Simulation summary

formula & symmetry & method & remark & calculated band gap [eV] & lab value \\
\hline
Be$_{3}$V$_{2}$O$_{8}$ (beryllium vanadium oxide) & P$\bar{4}$ & HSE06 hybrid DFT & - & 4.82 & - \\
Nb$_{19}$Ge$_{5}$ (niobium germanide) & P$\bar{3}$ & r2SCAN meta-GGA & - & 0.00 & - \\
intermetallic Sr$_{2}$Pt$_{2}$Au & Immm & r2SCAN meta-GGA & - & 0.00 & - \\
CaNi3B & Pm-3m & r2SCAN meta-GGA & - & 0.00 & - \\
Ra$_{4}$Ba$_{2}$Hf$_{5}$TiO$_{18}$ & P$\bar{3}$m1 & DD-r2SCANH with spin-orbit coupling & - & 5.01 & - \\
AgCl (silver chloride) & P4/nmm & HSE06 hybrid DFT & - & 2.55 & AgCl (phase not stated): band gap = 3.2 eV (50 K) \\
Mn$_{3}$Fe$_{3}$GaSiB & P$\bar{6}$ & r2SCAN meta-GGA & - & 0.00 & - \\
Tl$_{2}$GeS$_{4}$ & P2$_{1}$/c & DD-r2SCANH with spin-orbit coupling & - & 2.74 & - \\
Cs$_{3}$AsTe$_{3}$ & P2$_{1}$3 & HSE06 hybrid DFT & - & 2.24 & - \\
intermetallic K$_{8}$SnBi$_{4}$ & Fd$\bar{3}$m & HSE06 hybrid DFT & without spin-orbit coupling & 0.43 & - \\
GaAlO$_{3}$ (gallium aluminum oxide) & R$\bar{3}$ & r2SCAN meta-GGA & - & 4.98 & GaAlO3 (alloy, R-3c): band gap = 6.45 eV (film, XPS energy-loss onset) \\
InGaTe$_{5}$ (indium gallium telluride) & I$\bar{4}$ & r2SCAN+rVV10 & - & 1.21 & - \\
Ba$_{6}$SrYb$_{2}$Al$_{6}$O$_{18}$ & Pnnm & HSE06 hybrid DFT & - & 2.00 & - \\
Hg$_{2}$CdZnSeS$_{3}$ & Cm & HSE06 hybrid DFT & - & 1.21 & - \\
SrTaN2 & R-3m & DFT (PBEsol) & - & 0.00 & - \\
Li3PS4 & Pmn21 & r2SCAN+rVV10 & - & 3.11 & - \\